Simulation summary

1. BaMn2P2 (I4/mmm): revPBE+D3 theoretical energy band gap 0.00 eV
2. rhombohedral Cr2(SO4)3 (R-3): HSE06+D3 (remark: D3 may have made this false) theoretical energy band gap 4.90 eV
3. C-type La2O3: r2SCAN0 theoretical energy band gap 5.86 eV [expt.: La2O3 (C-form, Ia-3): optical gap = 5.6 eV (film, onset of strong absorption, UV absorption edge)]
4. calcite CaCO3 (R-3c): B3LYP theoretical energy band gap 7.33 eV
5. tetragonal OsO2 (P4_2/mnm): revTPSS theoretical energy band gap 0.00 eV
6. berthierite (FeSb2S4): PBE+U theoretical energy band gap 1.17 eV
7. Zn2PN3 (Cmc21), on the r2SCAN structure: DD-RSH-CAM with spin-orbit coupling theoretical energy band gap 4.80 eV [expt.: band gap = 3.8 eV (powder, 295 K, diffuse reflectance)]
8. monoclinic CsCdInTe3 (C2/c), cell and ions relaxed in r2SCAN+rVV10: HSE06 with spin-orbit coupling theoretical energy band gap 1.82 eV [expt.: band gap = 1.78 eV (monoclinic)]
9. hübnerite (MnWO4): B3LYP theoretical energy band gap 3.69 eV
10. tetragonal KAg2SbS4 (I-42m): B3LYP theoretical energy band gap 2.06 eV
11. K3Cu3Th2S7 (Cmcm), on the r2SCAN structure: HSE06 with spin-orbit coupling theoretical energy band gap 2.32 eV [expt.: optical gap = 2.49 eV (at an unstated temperature, by optical spectroscopy)]
12. rhombohedral MnPSe3 (R-3), cell and ions relaxed in r2SCAN+rVV10: PBE0 theoretical energy band gap 3.13 eV [expt.: optical gap = 2.5 eV]
13. 2-MnP4: RPBE theoretical energy band gap 0.41 eV [expt.: MnP4 (monoclinic 8-layer (8L), C2/c): band gap = 0.28 eV (single crystal, thermal gap, twice the resistivity activation energy, resistivity vs temperature)]
14. triclinic TlSbS2, cell and ions relaxed in r2SCAN+rVV10: HSE06 with spin-orbit coupling theoretical energy band gap 1.82 eV [expt.: band gap = 1.67 eV (direct)]
15. monoclinic GeP: rev-vdW-DF2 theoretical energy band gap 0.40 eV [expt.: band gap = 0.9 eV]
16. seligmannite (PbCuAsS3): optB88-vdW theoretical energy band gap 0.77 eV [expt.: band gap = 1.33 eV (295 K)]